Computed values

Compound & Symmetry & Case & Method & Remark & Result & experiment \\
\hline
KBi$_2$SbO$_6$ & R3, #146 & - & HSE06 & - & calculated width of the largest electronic gap close to E$_F$ 3.759 eV; calculated E$_{LUMO}$ − E$_{HOMO}$ 3.759 eV & - \\
La2ScFeO6 & P-1 & neutral O vacancy (site 2 of 3), 30-atom cell & HSEsol & not the ground state & calculated width of the largest electronic gap close to E$_F$ 0.982 eV; calculated E$_{LUMO}$ − E$_{HOMO}$ 0.459 eV; net magnetic moment of the simulation cell (spin only) 13 Bohr magnetons; highest spin moment of any atom 4.121 Bohr magnetons & - \\
In2Ga2P3As & Amm2 & neutral P vacancy (site 2 of 2), 32-atom cell & HSE06 & - & calculated width of the largest electronic gap close to E$_F$ 0.532 eV; calculated E$_{LUMO}$ − E$_{HOMO}$ 0.066 eV; net magnetic moment of the simulation cell (spin only) 1 Bohr magnetons; highest spin moment of any atom 0.106 Bohr magnetons & - \\
tetradymite-type Sb$_2$SeTe$_2$ & - & Hf$_\text{Sb}$ center, 1 of 14 replaced & rVV10 & - & calculated width of the largest electronic gap close to E$_F$ 0.296 eV; calculated E$_{LUMO}$ − E$_{HOMO}$ 0.000 eV & undoped Sb2SeTe2 (R-3m): band gap = 0.34 eV (296 K, optical transmission) \\
Cd3HgSe2Te2 & Cm & S substituting for Te (next to 2 Cd and 2 Hg), 1 in 8 & HSEsol & - & calculated width of the largest electronic gap close to E$_F$ 0.740 eV; calculated E$_{LUMO}$ − E$_{HOMO}$ 0.740 eV & - \\
NaZr$_2$TiF$_{11}$ & C2/m, #12 & O$_\text{i}^{0}$ center, 30-atom supercell & HSE06 & doubtful & calculated width of the largest electronic gap close to E$_F$ 2.510 eV & - \\
Cd3ZnSSe3 & Pm & neutral Se vacancy (site 3 of 3), 32-atom cell & GW (G0W0 from HSE06) & - & calculated width of the largest electronic gap close to E$_F$ 2.664 eV; calculated E$_{LUMO}$ − E$_{HOMO}$ 2.664 eV & - \\
CdZn5SeTe5 & P3m1 & neutral Se-on-Te antisite (site 3 of 5), 36-atom cell & HSE06 & - & calculated width of the largest electronic gap close to E$_F$ 1.835 eV; calculated E$_{LUMO}$ − E$_{HOMO}$ 1.835 eV & - \\